Task: estimate the rigid-ion Morse (force field) result for TiSiO4 [P63mc].
Answer: V/N 20 Å³ per atom

Experimentally, FeNi3 (Pm-3m) has a volume of 11.14 Å³/atom (diffraction).
Q: What does EAM (force field) give for FeNi3 [Pmmn]?
A: The V/N is 11 Å³ per atom.

Task: estimate the PBE result for Cs6NiCdO2 [P-6m2] (-1% biaxial strain in the (10-10) plane).
Answer: V/N 44 Å³ per atom

Q: What does PBE give for SnHfMg2O6 [P4/mmm]?
A: The V/N is 13 Å³ per atom.

In experiments on NbLiO3 (R3c), the volume is 10.62 Å³/atom (293 K, diffraction).
Q: What does SevenNet-0 (machine-learned potential) give for NbLiO3 [C2/m]?
A: The V/N is 13 Å³ per atom.

Q: What does PET-OMat-S (machine-learned potential) give for Ni2Pd2SiGe3 [Pm] ((001)-plane biaxial strain: +3%)?
A: The V/N is 15 Å³ per atom.

Q: What does PET-OMAD-S (machine-learned potential) give for Si8C7Ge [Pm] ((001)-plane biaxial strain: +0.5%)?
A: The V/N is 11 Å³ per atom.

Task: estimate the PBEsol result for TaNb3C4 [C2/m].
Answer: V/N 11 Å³ per atom

Task: estimate the rev-vdW-DF2 result for ordered W0.5Mo0.5S2 [P-6m2] (+1% axial strain in the [0001] direction).
Answer: V/N 18 Å³ per atom

Q: What does PBE give for ordered Mg0.5Zn0.5O [Pmn21] ((001)-plane biaxial strain: -2%)?
A: The V/N is 12 Å³ per atom.

Task: estimate the PBEsol result for PtK2C2 [P-3m1].
Answer: V/N 23 Å³ per atom

Q: What does LDA give for Cd2Zn2S3Te [P3m1]?
A: The V/N is 23 Å³ per atom.

Measurements on unstrained BAs (F-43m) find a volume of 13.63 Å³/atom (diffraction).
Task: estimate the WC result for wurtzite BAs [P63mc] ((0001)-plane biaxial strain: -2%).
Answer: V/N 13 Å³ per atom

Task: estimate the PBEsol result for Sn3CaSe2S2 [P4/mmm] ((001)-plane biaxial strain: -1%).
Answer: V/N 24 Å³ per atom

Task: estimate the EAM (force field) result for Ta2Ti3 [P3m1].
Answer: V/N 18 Å³ per atom

Q: What does LDA give for Nb2TaP3 [Immm]?
A: The V/N is 16 Å³ per atom.

Task: estimate the r2SCAN result for TaAs [Fm-3m].
Answer: V/N 18 Å³ per atom

Task: estimate the PBE result for Mn2PI [R-3m].
Answer: V/N 20 Å³ per atom

Experimentally, unstrained PtSe2 (P-3m1) has a volume of 20.18 Å³/atom (diffraction).
Q: What does PBE+D3(BJ) give for CdI2-type PtSe2 ((0001)-plane biaxial strain: -4.5%)?
A: The V/N is 19 Å³ per atom.

Measurements on TiC (Fm-3m) at ambient pressure find a volume of 10.13 Å³/atom (diffraction).
Q: What does PET-MAD-S 1.6 (machine-learned potential) give for TiC [P3m1] (P = 4.5 GPa)?
A: The V/N is 11 Å³ per atom.

Task: estimate the PBEsol result for zinc-blende BeS [F-43m].
Answer: V/N 14 Å³ per atom

Q: What does MACE-MPA-0 (machine-learned potential) give for Pb4Sn3Ge [P-43m]?
A: The V/N is 37 Å³ per atom.

Q: What does RPBE give for HfZrO4 [I-4m2]?
A: The V/N is 15 Å³ per atom.

Q: What does PW91 give for Ag2MnN2 [P-3m1]?
A: The V/N is 12 Å³ per atom.